Calculated properties

crystal & symmetry & case & experiment & method & remark & result \\
\hline
ZnSnSbAs & Cc & - & - & r2SCAN meta-GGA & - & modulus of rigidity 31 GPa; Young's modulus (Y) 78 GPa \\
Ta2Se & P4/nmm & - & - & r2SCAN, for the best-conducting or the mean polarisation & above a zero of ε1 at 0.87 eV that is too damped to count & first plasmon energy Ep (best-conducting or mean polarisation) 22.11 eV \\
LaIrPO & P4/nmm & - & - & r2SCAN meta-GGA & - & theoretical density 8.99 g/cm^3; energy relative to competing phases -56 meV/atom; DOS at the Fermi level 0.26 per eV per atom \\
Pd2Zn & Pnma & - & - & r2SCAN meta-GGA & - & volume per atom 14.3 Å³/atom \\
ZrSi2O6 & C2/c & temperature: 300 & - & r2SCAN meta-GGA & - & lattice thermal conductivity κL in the c direction at room temperature from the phonon BTE with the r2SCAN functional 2.72 W/m·K \\
CuAu-type CuInS2 & - & - & CuInS2 (I-42d): bulk modulus = 75 GPa & r2SCAN meta-GGA & - & B0 74 GPa \\
Rb2GeBr2F4 & I4/mmm & - & - & optB86b-vdW & - & E_form -2.27 eV/atom \\
monoclinic Gd2O3 & - & - & - & Boltzmann equation in r2SCAN & - & proportion of κL due to wave-like phonon tunnelling at room temperature (Boltzmann equation, r2SCAN) 15.99 %; mean phonon Γ/ω at room temperature (r2SCAN BTE) 5.12 % \\
KBa2Nb3O9 & P-3m1 & (01-11) surface plane & - & r2SCAN meta-GGA & - & surface formation energy 1.14 J m-2 \\
HoTl & Pm-3m & - & - & r2SCAN meta-GGA & - & theoretical density 11.61 g/cm^3; energy relative to competing phases 23 meV/atom; DOS at the Fermi level 0.71 per eV per atom \\
Cu5Cr2O10 & P-1 & - & - & r2SCAN+U & without scattering by spins & r2SCAN+U phonon thermal conductivity in the a direction at room temperature from Boltzmann transport theory 2.99 W/m·K; r2SCAN+U phonon thermal conductivity in the b direction at room temperature from the Boltzmann transport equation 2.14 W/m·K; lattice thermal conductivity along the c axis at room temperature (BTE, r2SCAN+U) 2.85 W/m·K; largest eigenvalue of κ_lat (r2SCAN+U, phonon BTE, T = 300 K) 3.93 W/m·K; average lattice thermal conductivity of the isotopically pure crystal at room temperature (BTE, r2SCAN+U) 2.77 W/m·K \\
PbZrO4 & P-421m & - & - & G₀W₀@r2SCAN (with r2SCAN's spin-orbit coupling added) & - & calculated spin-orbit-corrected G0W0 minimum direct gap 2.59 eV; calculated G₀W₀+SOC gap difference Eg(direct) − Eg(fundamental) 0.03 eV \\